Calculated properties

crystal; symmetry; case; functional; remark; result; lab value
cubic SrHfO3; -; +0.8% [110] uniaxial strain; HSE06@PBE; -; calculated smallest direct gap 5.797 eV; SrHfO3 (Pnma): band gap = 6.1 eV (film, spectroscopic ellipsometry)
Ge2SiC; Cm; +1.5% uniaxial strain along [001]; GFN1-xTB (tight binding); -; calculated band-gap energy 0.0 eV; -
Ge4Se3Te; P4mm; -; rev-vdW-DF2; -; "mass density 5.648 g/cm3; average nearest-neighbour interatomic distance 2.646 Å; a 4.066 Å; lattice constant c 11.65 Å; average Ge-site bond length (6 nearest neighbors) 2.897 Å"; -
CaZrO3; No. 8; (010) biaxial strain, ε = -0.8%; r2SCAN; -; "a 13.98 Å; b 3.382 Å; lattice constant c 8.387 Å; mass density 4.586 g/cm3; average nearest-neighbour interatomic distance 2.091 Å; minimum distance from Zr to its nearest neighbors 1.946 Å"; unstrained CaZrO3 (perovskite type, Pnma): density = 4.621 g/cm³ (X-ray cell volume)
In3GaTeSe3; No. 6; -; r2SCAN+D3(BJ); -; ΔHf -0.6 eV/atom; -
cubic SrF2; -; (110) biaxial strain, ε = -1.6%; HSE06@PBE; -; calculated smallest direct gap 9.239 eV; -
AuCu3-type LaPd3; -; -; PET-MAD-S 1.6 (machine-learned potential); -; "VRH shear modulus G 43.73 GPa; polycrystalline Young's modulus (Hill) 115.2 GPa; single-crystal elastic constant C11 162.2 GPa; single-crystal elastic constant C12 76.84 GPa; single-crystal elastic constant C44 44.44 GPa; Poisson's ratio (Hill) 0.318"; -
Na5Cl4Br; No. 139; lattice parameters set to Ag5Cl4Br values; PBEsol; without LO-TO splitting; maximum zone-center phonon frequency (no LO-TO splitting) 254 1/cm; -
ThPd2Si2; No. 139; (001) biaxial strain, ε = +1.6%; SevenNet-l3i5 (machine-learned potential); without LO-TO splitting; maximum zone-center phonon frequency (no LO-TO splitting) 408 1/cm; -
TiIrCoAl; No. 99; -; SevenNet-0 (machine-learned potential); without LO-TO splitting; maximum zone-center phonon frequency (no LO-TO splitting) 351 1/cm; -
C; P43212; -; rSCAN; -; calculated smallest direct gap 5.908 eV; C (diamond, Fd-3m): smallest direct gap = 7.3 eV (298 K)
KScSn2O6; No. 123; under an applied pressure of 8 GPa; MACE-MPA-0+D3(BJ) (machine-learned potential); -; V/N 12 Å³ per atom; -
CsPbSnBr5; No. 69; -; LDA; -; "polycrystalline shear wave velocity 1.478 km/s; elastic Debye temperature θD 155.7 K"; -
Al3PAsSb; No. 156; -; SCAN; -; effective mass of electrons 0.34 m₀; -
InGaAl2As3Sb; No. 4; -; PW91; -; V/N 27 Å³ per atom; -
NiRu; No. 25; -; PBE; doubtful: it includes the strain energy of another functional's geometry; ΔHf 0.1 eV/atom; -
Sc3In2Al3N8; No. 8; Cm-ordered, unlike-pair fraction 67%; HSEsol; doubtful: it includes the strain energy of another functional's geometry; configurational energy relative to the ordered C2/m structure containing 33% unlike pairs 45.82 meV per atom; -
Al4PAs2Sb; No. 38; -; PBE; doubtful; ε(0) 12; -
wurtzite GaP; -; -; HSE06@PBE; -; calculated smallest direct gap 2.139 eV; GaP (P63mc): band gap = 2.19 eV (nanostructure, film, 10 K, photoluminescence excitation)
Ca3Mn2O7; No. 63; -2.4% [001] uniaxial strain; PBE; -; "a 19.25 Å; b 5.429 Å; lattice constant c 5.163 Å; mass density 4.211 g/cm3; average nearest-neighbour interatomic distance 2.004 Å; minimum distance from Ca to its nearest neighbors 2.305 Å"; Ca3Mn2O7 (Cmcm): a = 19.37, b = 5.27, c = 5.27 Å (diffraction, on the paper's own axes)
GeSe; -; 2D slab, biaxial strain ε∥ = +1.5%; HSE06; -; calculated band-gap energy 1.7 eV; -
Ba2RuSnO6; No. 123; -2% [100] uniaxial strain; revTPSS; -; "electronic DOS in a window of about ±0.2 eV centered on the Fermi energy 0.257 states/eV per atom; near-EF spin polarization -77.63 %; maximum local spin moment 1.452 μB"; -
HCoS2; No. 63; -; LDA; -; V/N 13 Å³ per atom; -
Pb2SeTe; No. 166; (0001) biaxial strain, ε = -1%; PET-OMat-S (machine-learned potential); -; V/N 32 Å³ per atom; -